Relaxed structures from a DFT study of interstitial Na in Si3N4 (P63/m)

They can include metastable forms, forms that only their symmetry keeps from distorting, and reference structures, such as a clean host or a free molecule. Many lattices were held, and may come from another functional.

A supercell with the defect (48 N, 1 Na and 36 Si atoms, charge +1), relaxed in r2SCAN:
85
Lattice="3.8027 -6.5864 5.8111 -7.6053 0 5.8111 -3.8027 -6.5864 -5.8111" pbc="T T T"
N -2.793 -8.752 -2.177
N -6.183 -6.378 -2.177
N -2.432 -4.629 -2.177
N -1.023 -10.999 -0.724
Si -3.595 -9.259 -0.728
N -5.181 -8.559 -0.723
N -9.014 -6.787 -0.724
N -1.406 -6.793 -0.723
Si -6.221 -5.43 -0.728
Si -1.592 -5.071 -0.728
N -4.822 -4.407 -0.723
N -1.371 -1.973 -0.724
Si -0.213 -10.499 0.726
N -7.605 -8.784 0.73
N -2.79 -8.756 0.733
N 0.001 -8.78 0.73
Si -6.018 -8.109 0.725
Si -8.986 -7.739 0.726
Si -1.376 -7.744 0.725
N -6.188 -6.378 0.732
N -2.43 -4.625 0.733
Si -4.013 -3.907 0.725
N -3.805 -2.195 0.73
Si -2.21 -1.521 0.726
Si -2.413 -12.03 2.177
Si -5.404 -11.664 2.179
N -3.805 -11.003 2.18
N -1.025 -10.991 2.18
Si -3.583 -9.312 2.172
N -5.158 -8.538 2.189
N -9.006 -6.79 2.18
N -1.435 -6.784 2.189
Si -6.273 -5.414 2.172
Si 1.395 -5.435 2.179
Si -9.212 -5.068 2.177
Si -1.552 -5.034 2.172
N -7.626 -4.376 2.18
N -4.815 -4.437 2.189
N 0.023 -4.381 2.18
Si -7.399 -2.661 2.18
Si 0.217 -2.661 2.177
N -1.377 -1.979 2.18
Na -3.803 -6.587 2.911
N -6.228 -11.194 3.632
Si -7.822 -10.512 3.634
Si -0.207 -10.512 3.632
N -7.629 -8.793 3.632
N 0.021 -8.797 3.632
N -2.79 -8.736 3.623
Si -6.054 -8.139 3.64
Si 1.606 -8.105 3.635
Si -1.333 -7.759 3.64
Si -9.001 -7.738 3.632
N -6.171 -6.389 3.623
N 1.4 -6.383 3.632
N -2.448 -4.635 3.623
Si -4.022 -3.861 3.64
N -6.58 -2.182 3.632
N -3.8 -2.17 3.632
Si -2.201 -1.509 3.632
Si -5.193 -1.143 3.635
Si -5.396 -11.652 5.085
N -3.801 -10.978 5.082
Si -3.592 -9.267 5.087
N -5.175 -8.548 5.079
N -1.418 -6.795 5.079
Si -6.229 -5.429 5.087
Si 1.38 -5.434 5.085
Si -1.587 -5.064 5.087
N -7.607 -4.393 5.082
N -4.815 -4.417 5.079
N -0.001 -4.389 5.082
Si -7.393 -2.674 5.086
N -6.234 -11.2 6.536
N -2.784 -8.766 6.535
Si -6.013 -8.102 6.54
Si -1.385 -7.743 6.54
N -6.2 -6.379 6.535
N 1.408 -6.386 6.536
N -2.425 -4.614 6.535
Si -4.01 -3.914 6.539
N -6.582 -2.174 6.536
N -5.174 -8.544 7.989
N -1.422 -6.795 7.989
N -4.812 -4.421 7.988

A supercell with the defect (120 N, 1 Na and 90 Si atoms, charge +1), relaxed in r2SCAN:
211
Lattice="0 -13.1728 0 -11.408 -6.5864 0 0 0 -14.5277" pbc="T T T"
N -10.03 -17.784 -13.802
N -11.405 -15.37 -13.809
N -3.803 -15.365 -13.809
N -6.59 -15.345 -13.804
Si -9.816 -14.691 -13.796
Si -5.185 -14.328 -13.796
N -9.994 -12.966 -13.804
N -2.4 -12.967 -13.802
N -6.232 -11.207 -13.804
Si -7.815 -10.499 -13.796
Si -0.209 -10.5 -13.799
N -10.387 -8.768 -13.802
N -7.608 -8.783 -13.809
N -2.785 -8.762 -13.803
Si -6.016 -8.105 -13.799
Si -8.989 -7.741 -13.799
Si -1.381 -7.744 -13.799
N -6.196 -6.38 -13.803
N -2.428 -4.617 -13.803
Si -4.011 -3.91 -13.799
Si -2.21 -1.517 -13.799
N -3.803 -10.976 -12.353
N -5.18 -8.557 -12.35
N -1.408 -6.794 -12.35
N -7.604 -4.391 -12.353
N -4.821 -4.408 -12.35
N -0.001 -4.392 -12.353
Si -9.196 -18.24 -12.347
Si -7.395 -15.848 -12.346
N -8.979 -15.141 -12.349
N -5.214 -13.378 -12.349
Si -10.027 -12.017 -12.346
Si -2.422 -12.016 -12.347
Si -5.394 -11.653 -12.346
N -8.623 -10.999 -12.349
N -1.018 -10.998 -12.349
Si -11.199 -9.262 -12.347
Si -3.594 -9.259 -12.348
N -9.016 -6.792 -12.349
Si -6.222 -5.431 -12.347
Si -1.592 -5.069 -12.347
N -1.374 -1.968 -12.349
N -10.032 -17.789 -10.896
N -6.587 -15.348 -10.897
Si -9.817 -14.692 -10.895
Si -5.184 -14.328 -10.895
N -9.998 -12.968 -10.896
N -2.394 -12.966 -10.896
N -6.231 -11.203 -10.896
Si -7.815 -10.498 -10.895
Si -0.209 -10.499 -10.895
N -10.39 -8.763 -10.896
N -7.606 -8.782 -10.898
N -2.785 -8.761 -10.897
N 0 -8.783 -10.898
Si -6.015 -8.105 -10.896
Si -8.988 -7.742 -10.895
Si -1.382 -7.743 -10.896
N -6.195 -6.38 -10.897
N -2.428 -4.618 -10.897
Si -4.012 -3.912 -10.896
N -3.802 -2.195 -10.898
Si -2.211 -1.517 -10.895
Si -9.196 -18.241 -9.444
Si -7.395 -15.848 -9.445
N -8.98 -15.143 -9.443
N -5.212 -13.378 -9.443
Si -10.027 -12.017 -9.444
Si -2.421 -12.016 -9.444
Si -5.394 -11.653 -9.444
N -8.624 -10.998 -9.443
N -3.803 -10.976 -9.442
N -1.017 -10.998 -9.443
Si -11.199 -9.261 -9.444
Si -3.594 -9.26 -9.444
N -5.179 -8.557 -9.443
N -9.016 -6.793 -9.443
N -1.408 -6.793 -9.443
Si -6.222 -5.431 -9.444
Si -1.592 -5.069 -9.444
N -7.605 -4.391 -9.442
N -4.821 -4.409 -9.443
N -0.001 -4.392 -9.442
N -1.375 -1.968 -9.443
N -10.031 -17.789 -7.989
N -6.587 -15.347 -7.99
Si -9.817 -14.692 -7.993
Si -5.184 -14.328 -7.993
N -9.997 -12.967 -7.99
N -2.395 -12.965 -7.99
N -6.232 -11.204 -7.99
Si -7.815 -10.498 -7.993
Si -0.209 -10.5 -7.992
N -10.39 -8.764 -7.99
N -7.606 -8.782 -7.986
N -2.785 -8.761 -7.99
N 0.001 -8.783 -7.986
Si -6.015 -8.105 -7.992
Si -8.989 -7.742 -7.992
Si -1.381 -7.743 -7.992
N -6.194 -6.381 -7.99
N -2.429 -4.618 -7.99
Si -4.012 -3.911 -7.992
N -3.802 -2.194 -7.986
Si -2.211 -1.517 -7.992
Si -9.195 -18.241 -6.54
Si -7.395 -15.848 -6.543
N -8.978 -15.138 -6.535
N -5.217 -13.379 -6.535
Si -10.027 -12.017 -6.543
Si -2.422 -12.015 -6.54
Si -5.394 -11.654 -6.543
N -8.621 -11.001 -6.535
N -3.804 -10.976 -6.532
N -1.018 -10.997 -6.536
Si -11.199 -9.262 -6.54
Si -3.593 -9.259 -6.541
N -5.181 -8.561 -6.537
N -9.015 -6.793 -6.536
N -1.404 -6.793 -6.537
Si -6.222 -5.432 -6.541
Si -1.593 -5.069 -6.541
N -7.603 -4.39 -6.532
N -4.824 -4.406 -6.537
N -0.001 -4.393 -6.532
N -1.375 -1.969 -6.536
N -10.028 -17.783 -5.085
N -11.404 -15.369 -5.075
N -3.803 -15.364 -5.075
N -6.592 -15.343 -5.079
Si -9.818 -14.694 -5.089
Si -5.181 -14.328 -5.089
N -9.992 -12.965 -5.079
N -2.402 -12.966 -5.085
N -6.232 -11.21 -5.079
Si -7.817 -10.496 -5.089
Si -0.207 -10.501 -5.088
N -10.386 -8.77 -5.085
N -7.608 -8.784 -5.075
N -2.783 -8.756 -5.086
Si -6.014 -8.108 -5.088
Si -8.99 -7.743 -5.088
Si -1.379 -7.741 -5.088
N -6.191 -6.385 -5.086
N -2.434 -4.619 -5.086
Si -4.015 -3.91 -5.088
Si -2.21 -1.515 -5.088
Si -9.206 -18.249 -3.634
Si -7.385 -15.896 -3.641
N -8.957 -15.12 -3.621
N -5.243 -13.37 -3.621
Si -10.074 -12.002 -3.641
Si -2.409 -12.021 -3.634
Si -5.357 -11.62 -3.641
N -8.616 -11.028 -3.621
N -3.781 -10.967 -3.63
N -1.01 -11.007 -3.634
Si -11.201 -9.248 -3.634
Si -3.587 -9.247 -3.635
N -5.181 -8.565 -3.632
N -9.028 -6.795 -3.634
N -1.4 -6.791 -3.632
Si -6.214 -5.443 -3.635
Si -1.607 -5.07 -3.635
N -7.607 -4.415 -3.63
N -4.827 -4.403 -3.632
N -0.02 -4.378 -3.63
N -1.371 -1.957 -3.634
Na -7.606 -13.173 -2.828
N -10.029 -17.78 -2.18
N -6.59 -15.323 -2.188
Si -9.858 -14.728 -2.172
Si -5.133 -14.346 -2.172
N -9.975 -12.977 -2.188
N -2.404 -12.968 -2.18
N -6.251 -11.219 -2.188
Si -0.216 -10.514 -2.177
Si -7.825 -10.445 -2.172
N -10.383 -8.77 -2.18
N -7.604 -8.755 -2.182
N -2.794 -8.753 -2.178
N -0.024 -8.794 -2.182
Si -6.003 -8.095 -2.178
Si -8.997 -7.728 -2.177
Si -1.396 -7.738 -2.178
N -6.183 -6.377 -2.178
N -2.431 -4.629 -2.178
Si -4.009 -3.926 -2.178
N -3.78 -2.21 -2.182
Si -2.194 -1.517 -2.177
Si -9.197 -18.238 -0.724
Si -7.393 -15.853 -0.722
N -8.975 -15.131 -0.735
N -5.224 -13.38 -0.735
Si -10.033 -12.017 -0.722
Si -2.423 -12.019 -0.724
Si -5.39 -11.648 -0.722
N -8.616 -11.007 -0.735
N -3.804 -10.976 -0.735
N -1.019 -11.005 -0.725
Si -11.196 -9.262 -0.724
Si -3.595 -9.258 -0.724
N -5.183 -8.562 -0.727
N -9.021 -6.788 -0.725
N -1.401 -6.793 -0.727
Si -6.22 -5.431 -0.724
Si -1.593 -5.071 -0.723
N -7.603 -4.39 -0.735
N -4.824 -4.403 -0.727
N -0.001 -4.393 -0.735
N -1.368 -1.966 -0.725

A supercell with the defect (48 N, 1 Na and 36 Si atoms, charge +1), relaxed in HSE06:
85
Lattice="3.7991 -6.5802 5.8041 -7.5982 0 5.8041 -3.7991 -6.5802 -5.8041" pbc="T T T"
N -2.789 -8.743 -2.174
N -6.177 -6.373 -2.175
N -2.431 -4.624 -2.175
N -1.024 -10.989 -0.724
Si -3.59 -9.25 -0.727
N -5.174 -8.552 -0.723
N -9.005 -6.779 -0.723
N -1.404 -6.785 -0.723
Si -6.217 -5.426 -0.727
Si -1.591 -5.064 -0.727
N -4.819 -4.403 -0.723
N -1.368 -1.972 -0.723
Si -0.215 -10.488 0.725
N -7.597 -8.776 0.729
N 0.001 -8.772 0.729
N -2.786 -8.747 0.732
Si -6.012 -8.103 0.723
Si -8.976 -7.73 0.725
Si -1.373 -7.735 0.723
N -6.182 -6.374 0.731
N -2.429 -4.619 0.731
Si -4.012 -3.902 0.723
N -3.801 -2.193 0.729
Si -2.207 -1.522 0.725
Si -2.412 -12.02 2.174
Si -5.4 -11.65 2.177
N -3.802 -10.992 2.177
N -1.026 -10.981 2.177
Si -3.577 -9.303 2.169
N -5.152 -8.531 2.186
N -8.996 -6.782 2.177
N -1.433 -6.776 2.186
Si -6.268 -5.41 2.169
Si 1.392 -5.431 2.177
Si -9.204 -5.061 2.174
Si -1.551 -5.027 2.169
N -7.619 -4.372 2.177
N -4.813 -4.433 2.186
N 0.023 -4.376 2.177
Si -7.39 -2.659 2.177
Si 0.218 -2.659 2.174
N -1.375 -1.978 2.177
Na -3.799 -6.58 2.906
N -6.223 -11.182 3.627
Si -7.817 -10.501 3.63
Si -0.208 -10.502 3.627
N -7.621 -8.784 3.627
N 0.021 -8.789 3.627
N -2.785 -8.727 3.618
Si -6.047 -8.134 3.635
Si 1.606 -8.099 3.63
Si -1.33 -7.75 3.635
Si -8.99 -7.729 3.628
N -6.165 -6.385 3.618
N 1.398 -6.379 3.627
N -2.447 -4.629 3.618
Si -4.021 -3.857 3.635
N -6.572 -2.18 3.628
N -3.797 -2.168 3.627
Si -2.198 -1.51 3.628
Si -5.186 -1.14 3.63
Si -5.391 -11.638 5.079
N -3.797 -10.967 5.075
Si -3.586 -9.258 5.081
N -5.169 -8.541 5.073
N -1.416 -6.786 5.073
Si -6.225 -5.425 5.081
Si 1.377 -5.43 5.079
Si -1.586 -5.057 5.081
N -7.6 -4.388 5.075
N -4.812 -4.413 5.072
N -0.001 -4.385 5.075
Si -7.383 -2.672 5.079
N -6.23 -11.188 6.528
N -2.779 -8.757 6.527
Si -6.007 -8.097 6.531
Si -1.382 -7.734 6.531
N -6.194 -6.375 6.527
N 1.407 -6.381 6.528
N -2.424 -4.609 6.527
Si -4.009 -3.91 6.531
N -6.574 -2.171 6.528
N -5.167 -8.536 7.979
N -1.421 -6.787 7.979
N -4.809 -4.417 7.978

A supercell with the defect (48 N, 1 Na and 36 Si atoms, charge +1), relaxed in PBEsol:
85
Lattice="3.8129 -6.6042 5.8211 -7.6259 0 5.8211 -3.8129 -6.6042 -5.8211" pbc="T T T"
N -2.79 -8.772 -2.181
N -6.202 -6.406 -2.181
N -2.447 -4.634 -2.181
N -1.038 -11.031 -0.726
Si -3.592 -9.286 -0.729
N -5.187 -8.592 -0.725
N -9.034 -6.794 -0.725
N -1.405 -6.8 -0.725
Si -6.246 -5.455 -0.729
Si -1.601 -5.072 -0.729
N -4.847 -4.421 -0.725
N -1.367 -1.988 -0.725
Si -0.227 -10.524 0.727
N -7.625 -8.808 0.731
N -2.786 -8.776 0.734
N 0.001 -8.804 0.732
Si -6.029 -8.144 0.726
Si -1.371 -7.754 0.726
Si -9.001 -7.75 0.727
N -6.208 -6.407 0.733
N -2.445 -4.628 0.733
Si -4.038 -3.915 0.726
N -3.815 -2.201 0.732
Si -2.211 -1.538 0.727
Si -2.428 -12.073 2.181
Si -5.424 -11.683 2.183
N -3.816 -11.033 2.183
N -1.041 -11.021 2.183
Si -3.578 -9.339 2.176
N -5.162 -8.57 2.193
N -9.024 -6.796 2.183
N -1.436 -6.79 2.193
Si 1.391 -5.46 2.183
Si -6.299 -5.44 2.176
Si -9.241 -5.069 2.181
Si -1.561 -5.033 2.176
N -4.84 -4.453 2.193
N -7.647 -4.387 2.183
N 0.024 -4.392 2.183
Si -7.406 -2.67 2.183
Si 0.23 -2.67 2.181
N -1.374 -1.996 2.183
Na -3.813 -6.604 2.915
N -6.252 -11.213 3.638
Si -7.856 -10.538 3.641
Si -0.22 -10.539 3.638
N -7.651 -8.816 3.638
N -2.785 -8.755 3.629
N 0.022 -8.822 3.638
Si -6.065 -8.175 3.646
Si 1.616 -8.139 3.641
Si -1.327 -7.769 3.646
Si -9.017 -7.748 3.638
N -6.19 -6.418 3.629
N 1.398 -6.412 3.638
N -2.463 -4.638 3.629
Si -4.047 -3.869 3.645
N -6.585 -2.187 3.638
N -3.81 -2.175 3.638
Si -2.202 -1.526 3.638
Si -5.198 -1.135 3.641
Si -5.415 -11.67 5.094
N -3.811 -11.007 5.09
Si -3.588 -9.293 5.095
N -5.181 -8.58 5.088
N -1.418 -6.801 5.088
Si -6.255 -5.455 5.095
Si 1.375 -5.458 5.094
Si -1.597 -5.064 5.095
N -7.627 -4.404 5.09
N -4.84 -4.432 5.088
N -0.001 -4.401 5.09
Si -7.399 -2.684 5.094
N -6.259 -11.22 6.547
N -2.779 -8.788 6.546
N -6.221 -6.408 6.546
N 1.408 -6.415 6.547
N -2.439 -4.616 6.546
N -6.588 -2.177 6.547
Si -6.025 -8.137 6.55
Si -1.38 -7.753 6.55
Si -4.034 -3.923 6.55
N -5.179 -8.575 8.002
N -1.423 -6.802 8.002
N -4.836 -4.436 8.002
